Simulation summary

Compound	Space group	Case	Functional	Volume per atom [Å^3/atom]	measured
orthorhombic YSc5N6	Pmmm, #47	(001) biaxial strain, ε = -1.6%	DFT (r2SCAN)	12	-
15R-SiC	-	-	DFT-LDA	10	SiC (P3m1): volume = 10.33 Å³/atom (diffraction)
hexagonal-diamond Ge	-	-	DFT (PBE)	24	Ge (Fd-3m): volume = 22.64 Å³/atom (298 K, diffraction)
zinc-blende GaN	F-43m	-	LAK	12	GaN (P63mc): volume = 11.52 Å³/atom (diffraction)
Mo6AgS8 Chevrel phase	-	-	DFT (PBE)	18	-
monoclinic MnTi2As2O10	P21/c, #14	-	PBE+U	13	-
rutile VO2	P42/mnm, #136	(100) biaxial strain, ε = +1.6%	DFT (PBEsol)	10	unstrained VO2 (P42/mnm): volume = 9.77 Å³/atom (diffraction)
Ni2GeSi	P21/m	-	MACE-MPA-0 (machine-learned potential)	13	-
triclinic SiGe3N4O2	P1, #1	uniaxial [010] strain of +0.8%	MACE-MPA-0+D3(BJ) (machine-learned potential)	13	-
B2 MgSc	-	uniaxial [110] strain of -1%	r²SCAN+rVV10	23	-
NaAuSe	P4/nmm	-	DFT (PBE)	22	-
cubic W3Re	Pm-3n, #223	-	revPBE	16	-
ScGe2SbTe5	P3m1	-0.5% biaxial strain in the (0001) plane	rev-vdW-DF2	29	-
monoclinic Sn4AsF4Cl	Cm, #8	-	DFT-LDA	19	-
TaSi4C5	P3m1	-0.75% biaxial strain in the (0001) plane	DFT (PBEsol)	11	-
tetragonal SnGeSeTe	P4mm, #99	uniaxial [100] strain of -1.5%	DFT (PBEsol)	27	-